Calculated properties

Within r2SCAN, CoNiAgCu (space group Pmm2) (uniaxial strain ∥ [001]: +1%, transverse dimensions constant) is found to have a density of states N(E) averaged over approximately EF ± 0.2 eV of 0.676 states/eV per atom, a ⟨vF⟩ of 3.852 10⁵ m/s, a spin polarization ratio near the Fermi energy of -58.64 %, a largest single-site spin moment (m_max) of 2.097 Bohr magnetons, a M_orb for the most magnetic atomic species of 0.095 Bohr magnetons and a strain energy Es of 0.967 meV atom⁻¹.

Li2AgP (space group Cmcm) was studied in PBEsol, where its heat of formation equals -0.46 eV atom⁻¹.

ScZr2Au3Al3 (space group Amm2) (under biaxial strain of +1% in the (001) plane) was studied in MACE-MPA-0 (machine-learned potential), where its cell volume per atom equals 19.0 Å³/atom.

Within mBJ, Ca4HfPtO8 (space group P2/m) is found to have a strong-absorption onset (α = 10 μm⁻¹) of 4.208 eV, an optical reflectivity at a wavelength of 589 nm of 11.83 %, a refractive index n (λ = 589 nm) of 2.048, an optical constant k at λ = 589 nm of 0.000, a refractive index n (λ = 193 nm) of 1.839 and an optical constant k at λ = 193 nm of 0.534.

Rh2CoBi (space group I4/mmm) was studied in vdW-DF2, where its calculated VBM–CBM gap equals 0.00 eV.

Within HSE06+D3(BJ), C10H6B2F4N4 (space group C2/m) (P = 2 GPa) is found to have a calculated smallest direct gap of 4.965 eV.

C10H4F2O2Se (space group Pnma) was studied in r2SCAN+D3(BJ), where its electron effective mass m* equals 2.59 m_0.

Experimentally, unstrained PtS (P42/mmc) has a volume of 18.36 Å³/atom (diffraction). Within PET-OMAD-S (machine-learned potential), tetragonal PtS (under biaxial strain of +0.75% in the (001) plane) is found to have a cell volume per atom of 18.4 Å³/atom.